Formula & Symmetry & Functional & Cell volume per atom [A^3/atom] & experiment \\
\hline
PN9S & P2_1/c, monoclinic & r2SCAN+rVV10 & 15.8 & volume = 16.36 Å³/atom (150 K, diffraction) \\